DFT results

r2SCAN+rVV10 gives CsIn2GaSb2Te2 [I-4m2, No. 119] a total magnetic moment per atom of 0.0 Bohr magnetons per atom. DFT-HSE06 gives GdBi15Te15Se16S [P1, No. 1] a calculated band gap of 0.4 eV. DFT-r2SCAN gives LaVO4 [Cmce] a formation energy per atom of -3.3 eV/atom. DFT-r2SCAN predicts that a dilute Se dopant in AgAu2 [Immm, No. 71] has a ΔH_sol(Se on Au site) of 0.74 eV, an E_sol(Se_Au) at the solubility limit of 0.99 eV, a change in supercell volume on replacing one gold atom with selenium of 4.4 Å3 and a Se–vacancy binding energy for Se on the Au site of 0.34 eV. DFT-HSE06 predicts that CdSnBi2 [I-42d, No. 122] has a calculated band gap of 0.0 eV. r2SCAN+U predicts that the (100) face of Ra2CeOsO6 [Fm-3m, No. 225] (on: cation) has an adsorption energy for CO bound to a cationic metal or metalloid centre of -1.25 eV, an adsorption energy for H2O bound to a cationic metal or metalloid centre of -0.81 eV and a relative energy of adsorption ΔE_ad(CO) − ΔE_ad(H2O) at a surface metal or metalloid ion of -0.44 eV. In the lab, Mn2CrSbO6 (P21/c) shows a volume of 10.63 Å³/atom (300 K, diffraction). r2SCAN+U gives Mn2CrSbO6 [P-1, No. 2] a volume per atom of 11 Å^3/atom. DFT-r2SCAN predicts that Ca5Sn2As6 [Pbam, No. 55] has a crystal density of 4.38 g/cm^3, a decomposition energy ΔE_d (compound minus competing phases) of 10 meV atom⁻¹ and a crystal binding energy relative to isolated atoms of 3.65 eV/atom. r2SCAN+rVV10 gives the (102) face of CrMnSi2 [P21, No. 4] an E_vac − E_F of 4.5 eV. As measured, TiO2 (phase not stated) has a shear modulus of 110 GPa (typical, dense ceramic) and a Young's modulus of 290 GPa (ceramic). DFT-r2SCAN gives TiO2 [I4/m, No. 87] a modulus of rigidity of 60 GPa and a tensile modulus of 157 GPa. DFT-r2SCAN predicts that Pt2SnGe [Pmmn, No. 59] has a modulus of rigidity of 48 GPa and a tensile modulus of 131 GPa.